Simulation summary

## CrB-type calcium monosilicide [Cmcm, orthorhombic]
PET-OMat-S (machine-learned potential) results
cell volume per atom: 24 Å³/atom
lab value: volume 24.22 Å³/atom (diffraction)

## Ag$_{3}$Ru$_{3}$Mo$_{2}$ [Amm2, orthorhombic]
MACE-MPA-0 (machine-learned potential) results
cell volume per atom: 16 Å³/atom

## trigonal barium disilicide [P$\bar{3}$m1, trigonal]
PET-MAD-S 1.6 (machine-learned potential) results
cell volume per atom: 25 Å³/atom
lab value: volume 25.20 Å³/atom (diffraction)

## spinel zinc gallate [Fd$\bar{3}$m, cubic], +3.6% uniaxial strain parallel to [111]
GGA-PBEsol results
cell volume per atom: 11 Å³/atom